| formula | symmetry | case | method | remark | result | experiment |
|---|---|---|---|---|---|---|
| Fe2PCl | - | 2D form | DFT (PBE) | - | electronic density of states near the Fermi level (within about 0.2 eV) 0.561 states/eV per atom; spin polarisation of the electronic states near the Fermi level -6.33 %; maximum site-projected spin moment 2.532 Bohr magnetons | - |
| Ag2ReMoO6 | R-3, rhombohedral | - | rSCAN | - | electronic density of states near the Fermi level (within about 0.2 eV) 0.287 states/eV per atom | - |
| Pb2ZrNbO6 | P4/mmm | +1.2% uniaxial strain along [100] | DFT (PBEsol) | - | electronic density of states near the Fermi level (within about 0.2 eV) 0.403 states/eV per atom; strain energy per atom 0.266 meV atom⁻¹; σ_uniaxial (tensile > 0) 0.842 GPa | - |
| isoferroplatinum (Pt3Fe) | - | - | PW91 | not the ground state | electronic density of states near the Fermi level (within about 0.2 eV) 1.214 states/eV per atom; Fermi velocity averaged over the Fermi surface 2.980 10⁵ m/s; spin polarisation of the electronic states near the Fermi level -38.58 %; G_VRH 76.44 GPa; E_Hill 205.8 GPa; elastic stiffness constant C11 297.1 GPa | - |
| SnGe2C | R3m, rhombohedral | - | AM05 | - | electronic density of states near the Fermi level (within about 0.2 eV) 0.076 states/eV per atom | - |
| ordered Si0.5Sn0.5 | R3m, rhombohedral | uniaxial strain ε = -0.75% along [11-20] | LAK | - | electronic density of states near the Fermi level (within about 0.2 eV) 0.063 states/eV per atom; strain energy per atom 0.468 meV atom⁻¹; σ_uniaxial (tensile > 0) -0.725 GPa | - |
| Zr2Nb3N5 | R-3m, rhombohedral | under 20 GPa pressure | DFT (PBEsol) | - | electronic density of states near the Fermi level (within about 0.2 eV) 0.382 states/eV per atom | - |
| Ti3Pd3GeSi2 | P-62m, hexagonal | under biaxial strain of -3.6% in the (0001) plane | r2SCAN meta-GGA | - | electronic density of states near the Fermi level (within about 0.2 eV) 0.557 states/eV per atom; strain energy per atom 35.96 meV atom⁻¹; average of the two in-plane principal stresses (tension taken as positive) -11.10 GPa | - |
| SrIn2Ag | P4/mmm, tetragonal | uniaxial strain ε = +1.5% along [100] | r2SCAN meta-GGA | - | electronic density of states near the Fermi level (within about 0.2 eV) 0.347 states/eV per atom; Fermi velocity averaged over the Fermi surface 7.337 10⁵ m/s | - |
| NiCoO2 | R-3m, rhombohedral | in the unit cell of PtCoO2 | DFT (PBEsol) | doubtful | electronic density of states near the Fermi level (within about 0.2 eV) 0.787 states/eV per atom; spin polarisation of the electronic states near the Fermi level -7.35 %; maximum site-projected spin moment 0.514 Bohr magnetons | - |
| NaAu | Fd-3m, cubic | - | DFT (PBE) | - | electronic density of states near the Fermi level (within about 0.2 eV) 0.320 states/eV per atom | - |
| ZrPb | Pnma, orthorhombic | - | revTPSS | - | electronic density of states near the Fermi level (within about 0.2 eV) 0.323 states/eV per atom | - |
| Au2NiSn | Fm-3m | - | DFT-LDA | - | electronic density of states near the Fermi level (within about 0.2 eV) 0.540 states/eV per atom; Fermi velocity averaged over the Fermi surface 6.459 10⁵ m/s | - |
| hexagonal VSi2 | - | - | DFT (PBEsol) | - | electronic density of states near the Fermi level (within about 0.2 eV) 0.584 states/eV per atom; ΔE relative to P6222 0.00 meV atom⁻¹ | - |
| PtSe | F-43m | - | DFT-LDA | - | electronic density of states near the Fermi level (within about 0.2 eV) 0.858 states/eV per atom; Fermi velocity averaged over the Fermi surface 6.470 10⁵ m/s | - |
| Fe4Ni | R-3m, rhombohedral | - | DFT (PBE) | doubtful | electronic density of states near the Fermi level (within about 0.2 eV) 1.033 states/eV per atom; spin polarisation of the electronic states near the Fermi level -58.47 % | - |
| Co3NiSi4 | R3, rhombohedral | under 4 GPa pressure | DFT (PBE) | - | electronic density of states near the Fermi level (within about 0.2 eV) 0.402 states/eV per atom | - |
| Ag3Cd | P63/mmc, hexagonal | - | DFT (PBE) | - | electronic density of states near the Fermi level (within about 0.2 eV) 0.225 states/eV per atom | - |
| PbSrSn2Se6 | Imm2, orthorhombic | - | AM05 | - | electronic density of states near the Fermi level (within about 0.2 eV) 0.324 states/eV per atom | - |
| TiTaVSi6 | P2, monoclinic | under biaxial strain of -3% in the (001) plane | AM05 | - | electronic density of states near the Fermi level (within about 0.2 eV) 0.266 states/eV per atom; strain energy per atom 38.60 meV atom⁻¹; average of the two in-plane principal stresses (tension taken as positive) -15.99 GPa | - |
| TaWO4 | Cmmm, orthorhombic | - | PW91 | - | electronic density of states near the Fermi level (within about 0.2 eV) 0.448 states/eV per atom | - |
| PbHf3C3Sn | P3m1 | at 6 GPa | DFT (PBE) | - | electronic density of states near the Fermi level (within about 0.2 eV) 0.214 states/eV per atom | - |
| MoCrB2 | I41md, tetragonal | - | LAK | - | electronic density of states near the Fermi level (within about 0.2 eV) 0.425 states/eV per atom | - |
| Mo3Cr3Ga2 | R32, rhombohedral | in the unit cell of Mo3Cr3Si2 | LDA (VWN) | - | electronic density of states near the Fermi level (within about 0.2 eV) 0.594 states/eV per atom | - |
| MoSi | P213, cubic | - | LDA+SOC | - | electronic density of states near the Fermi level (within about 0.2 eV) 0.683 states/eV per atom | - |
| PbCaNb2O6 | P4/mmm, tetragonal | - | optB86b-vdW | - | electronic density of states near the Fermi level (within about 0.2 eV) 0.328 states/eV per atom | - |
| ordered Mg0.25Zn0.75Se | R-3m, rhombohedral | - | r2SCAN meta-GGA | doubtful | electronic density of states near the Fermi level (within about 0.2 eV) 0.054 states/eV per atom | - |
| Ta2CN | P-6m2, hexagonal | uniaxial strain ε = +1.2% along [0001] | DFT (PBE) | - | electronic density of states near the Fermi level (within about 0.2 eV) 0.535 states/eV per atom; Fermi velocity averaged over the Fermi surface 3.800 10⁵ m/s; strain energy per atom 3.705 meV atom⁻¹; σ_uniaxial (tensile > 0) 8.747 GPa | - |
| Pt2Pd3Ge2Sn3 | P3m1 | at 4 GPa | DFT (PBEsol) | - | electronic density of states near the Fermi level (within about 0.2 eV) 0.448 states/eV per atom | - |
| Ta3TiVC5 | I4mm | - | DFT (PBE) | - | electronic density of states near the Fermi level (within about 0.2 eV) 0.407 states/eV per atom | - |
| NiSi2 | Fm-3m | -2.25% uniaxial strain along [110] | DFT (PBE) | - | electronic density of states near the Fermi level (within about 0.2 eV) 0.303 states/eV per atom; Fermi velocity averaged over the Fermi surface 6.653 10⁵ m/s; strain energy per atom 2.730 meV atom⁻¹; σ_uniaxial (tensile > 0) -3.082 GPa | - |
| CoNi | R-3m, rhombohedral | - | r2SCAN meta-GGA | - | electronic density of states near the Fermi level (within about 0.2 eV) 1.010 states/eV per atom; Fermi velocity averaged over the Fermi surface 3.781 10⁵ m/s; spin polarisation of the electronic states near the Fermi level -73.68 %; maximum site-projected spin moment 1.864 Bohr magnetons | CoNi (alloy, Fm-3m): ordered moment 1.8 μB (for Co, neutron diffuse scattering) |